Calculated properties

AgInMg2Te4 (Pc, no. 7) | r2SCAN | formation energy -0.7 eV per atom
Hg4Se3S5O28 (P1) | HSE06+D3 | formation energy -0.9 eV per atom
BaMg2Pb2 (I4/mmm, no. 139) | r2SCAN | formation energy -0.5 eV per atom
AcMo2O8Rb (I-4m2, no. 119) | r2SCAN | formation energy -2.6 eV per atom
CeNNaTe (P4/nmm, no. 129) | r²SCAN+rVV10 | formation energy -1.5 eV per atom
B2 AuZn | r2SCAN | formation energy -0.2 eV per atom [observed: formation enthalpy -46.1 kJ/mol, or -0.239 eV/atom (298 K)]
BaNa4O3 (C2/m, no. 12) | r2SCAN | formation energy -1.7 eV per atom
Si2V3W3 (R32, no. 155) | r2SCAN | formation energy -0.4 eV per atom
GePbRh2 (Pmmn, no. 59) | r2SCAN | formation energy -0.4 eV per atom
β-brass (CuZn) (Pm-3m) | r2SCAN | formation energy -0.1 eV per atom [observed: formation enthalpy -23.9 kJ/mol]
Al2MgSe4 (R-3m, no. 166) | r2SCAN | formation energy -1.1 eV per atom
ordered Hf0.5Zr0.5TeO4 (P21, no. 4) | r²SCAN+D4 | formation energy -2.5 eV per atom
Ba4Na2O11V2 (P-1, no. 2) | r²SCANh | formation energy -2.7 eV per atom
PbSe3U (Pnma, no. 62) | r²SCAN+rVV10 | formation energy -1.2 eV per atom
BeCuLa3S6 (P63, no. 173) | r2SCAN | formation energy -1.9 eV per atom
AlSbO4 (P2/c) | r²SCAN+rVV10 | formation energy -2.4 eV per atom